Simulation summary

According to PBEsol, the (11-20) surface of rhombohedral Al4C3 (R-3m) (6.7 Å film) has an average nearest-neighbor distance of 1.952 Å, a film thickness measured between the outermost atomic centers of 5.168 Å and a minimum distance between any two atoms of 1.923 Å.
According to RPBE, the (010) surface of Pb6S5Se (C2/m) (12.6 Å film) has an electron affinity (EA) of 3.26 eV.
At the r²SCAN+SOC level, neutral $\mathrm{Sn_{Cu}}$ (site 1 of 3) in PdAu$_{4}$Cu$_{3}$Sn$_{4}$ (C2/m, no. 12) (36-atom simulation cell) shows an average DOS within approximately ±0.4 eV of the Fermi level of 0.312 states/eV per atom.
According to PBE, neutral $\mathrm{V_{Cu}}$ in Ba$_{2}$CuO$_{2}$Cl (R-3m, no. 166) (24-atom simulation cell) has a total magnetic moment per cell of 1 Bohr magnetons and a largest on-site spin moment of 0.141 Bohr magnetons.
According to r2SCAN, the (001) surface of cubic CoSe2 (Pa-3) (8.8 Å film) has a net magnetic moment μ of 0.33 μ_B/atom.
At the PBE level, neutral $\mathrm{V_{Co}}$ (site 1 of 2) in CaZrCo$_{4}$Si$_{4}$ (C2/m, no. 12) (30-atom supercell, elemental reference states) (remark: doubtful: it includes the strain energy of another functional's geometry) shows a defect formation enthalpy ΔH$_{f}$ of 1.67 eV.
At the optB88-vdW level, ZnCu2O3 (Pmmn) shows a volume of 10.4 Å³/atom.
According to RPBE, the (11-20) surface plane of ordered MgS$_{0.5}$Se$_{0.5}$ (R-3m, no. 166) (film thickness 7.5 Å) has a calculated band gap of 1.62 eV.
According to PET-OMAD-S (machine-learned potential), the (10-10) surface plane of Hf$_{3}$CN$_{2}$ (P-3m1, no. 164) (film thickness 8.4 Å) has a surface formation energy of 3.02 J m⁻².
According to PBEsol, Hf$_{2}$TaGe$_{4}$Si$_{2}$ (C222, no. 21) has a formation enthalpy of -0.51 eV atom⁻¹.
At the PBEsol level, CrAlB3 (Cm) shows an a-axis length of 7.312 Å, a lattice constant b of 2.940 Å and a c-axis length of 4.747 Å.
At the LDA level, ordered W$_{0.5}$Mo$_{0.5}$Te$_{2}$ (C2/m, no. 12) (remark: doubtful) shows a harmonic mean of the directional hole effective masses of 1.379 m_e.
According to MACE-MPA-0 (machine-learned potential), Sr2PbMgNb2O9 (P-3m1) has a compression modulus of 131 GPa.
According to PBE, the (100) surface plane of Mg$_{4}$PdZn (C2/m, no. 12) (film thickness 15.2 Å) has a surface formation energy of 0.71 J m⁻².
According to LDA, N substituting for O in CuO (P42/mmc) (1 in 16) has an a-axis length of 2.856 Å, a c-axis length of 5.050 Å, an average distance from the dopant site to its 4 nearest neighbors of 1.871 Å and a ΔV/V (per-atom volumes) of -0.303 %.
According to rVV10, $\mathrm{Ge_{Sb}}$ in SbNbS$_{4}$ (P-6m2, no. 187) (Ge doping level: 11.1%) has an average DOS within approximately ±0.4 eV of the Fermi level of 0.590 states/eV per atom.
According to HSE06@PBE, a nanosheet of ordered MoSe$_{1.75}$S$_{0.25}$ (R3m, no. 160) (1 layer thick) has a calculated band gap of 1.93 eV.
At the HSE06 level, ordered Zr$_{0.5}$Ti$_{0.5}$O$_{2}$ (I4$_{1}$/a, no. 88) shows a calculated band gap of 4.79 eV. Experimentally, Zr0.5Ti0.5O2 (alloy, Pbcn) has a band gap of 3.65 eV (diffuse reflectance at room temperature).
According to PBE, a neutral As vacancy (site 3 of 7) in InGaAl5As7 (P1) (28-atom cell, from the pure elements) has a defect formation enthalpy ΔH$_{f}$ of 2.83 eV.
At the LDA level, ordered Zr$_{0.5}$Ti$_{0.5}$Se$_{2}$ (P2/m, no. 10) shows a volume of 21.9 Å³/atom. In the lab, Zr0.5Ti0.5Se2 (P2/m) shows a volume of 23.13 Å³/atom (diffraction).
At the vdW-DF-C09 level, TaWS$_{4}$ (P-6m2, no. 187) shows an average DOS within approximately ±0.4 eV of the Fermi level of 0.334 states/eV per atom.
At the PBE level, SrMgSeTe (R3m, no. 160) shows a calculated E$_{g}$ (direct) of 1.790 eV.
At the LDA level, the (110) surface plane of ScGaAlN$_{3}$ (I4mm, no. 107) (film thickness 6.5 Å) shows an electron affinity (EA) of 3.01 eV.
At the PET-MAD-S 1.6 (machine-learned potential) level, the (110) surface plane of zinc-blende boron phosphide (F-43m, no. 216) (film thickness 12.8 Å) shows a surface formation energy of 2.14 J m⁻².
According to PBEsol, the (11-20) surface plane of zinc silicon nitride (R3m, no. 160) (film thickness 4.6 Å) has a calculated E$_{g}$ (direct) of 1.467 eV.
At the optB88-vdW level, a thin film exposing the (10-10) face of platinum ditelluride (thickness: approx. 14 Å) (remark: doubtful) shows an average DOS within approximately ±0.2 eV of the Fermi level of 0.356 states/eV per atom.
At the PBEsol level, neutral $\mathrm{Cd_{i}}$ in ordered CdTe$_{0.75}$Se$_{0.25}$ (P-43m, no. 215) (32-atom supercell, elemental reference states) (remark: doubtful) shows a defect formation enthalpy ΔH$_{f}$ of 1.75 eV.
At the r²SCAN+D3(BJ) level, a nanosheet of ordered Hf$_{0.5}$Zr$_{0.5}$SnS$_{4}$ (Pm, no. 6) (2 ML) shows an electron affinity (EA) of 5.32 eV.
At the PBEsol level, the (11-20) surface plane of NiAs-type iron telluride (film thickness 4.0 Å) shows an average DOS within approximately ±0.4 eV of the Fermi level of 1.524 states/eV per atom, a spin polarisation near the Fermi level of -41.26 % and a largest on-site spin moment of 1.523 Bohr magnetons.
At the PW91 level, the (11-20) surface plane of CoCu (P-6m2, no. 187) (film thickness 6.1 Å) shows an average DOS within approximately ±0.2 eV of the Fermi level of 1.095 states/eV per atom and a largest on-site spin moment of 1.920 Bohr magnetons.
According to PW91, neutral $\mathrm{V_{Ga}}$ (next to 3 As and 1 P) in CuPt-ordered GaP$_{0.5}$As$_{0.5}$ (R3m, no. 160) (28-atom supercell, elemental reference states) (remark: doubtful: it includes the strain energy of another functional's geometry) has a defect formation enthalpy ΔH$_{f}$ of 3.18 eV.
According to PBEsol, 4H hexagonal silver has a volume of 16.8 Å³/atom. In the lab, it shows a volume of 18.04 Å³/atom (diffraction).